DFT results

Crystal, Space group, Case, Functional, Result, lab value
ZrO2, I41/amd, on the lattice of TiO2, GW (G₀W₀@PBE), calculated smallest direct gap 5.754 eV, "unstrained ZrO2 (monoclinic, P21/c): smallest direct gap 5.3 eV (electron energy loss spectroscopy)"
ordered In0.75Ga0.25Sb, "R3m, #160", -, MACE-MPA-0 (machine-learned potential), shear modulus (Hill average) 18.65 GPa; Young's modulus (Hill average) 48.82 GPa; elastic constant C11 72.87 GPa; elastic constant C12 29.42 GPa; elastic constant C13 24.37 GPa; elastic constant C33 80.69 GPa, -
MnNb2O12Sr6, "C2/m, #12", -, PBE+U, formation energy -3.11 eV/atom, -
Al3AsP2, "Imm2, #44", -, DFT (PBEsol), bulk modulus 82 GPa, -
SrCu2O2, I41/amd, -2% biaxial strain in the (110) plane, r2SCAN meta-GGA, "energy relative to the unstrained cell 5.727 meV/atom; mean in-plane stress, positive in tension -2.995 GPa", -
C5Si3, "P-43m, #215", "-2.25% (001) biaxial strain, out-of-plane dimension fixed", WC, lowest optical phonon at the zone centre (negative if imaginary) 378.1 cm⁻¹, -
Cl3La2N, "Ibam, #72", biaxially strained by +0.5% in the (001) plane, DFT (PBEsol), lattice constant a 6.855 Å; lattice constant b 13.76 Å; lattice constant c 6.054 Å; density 4.631 g/cm³; mean distance to the nearest neighbour 2.625 Å; shortest distance from Cl to its first shell of neighbours 2.879 Å, "Cl3La2N (Ibam): a = 13.758, b = 6.922, c = 6.185 Å (on the paper's own axes)"
lithium chromate (Li2CrO4), "Cmcm, #63", -, DFT (PBEsol), volume 10.6 Å³/atom, Li2CrO4 (R-3): volume 12.68 Å³/atom (diffraction)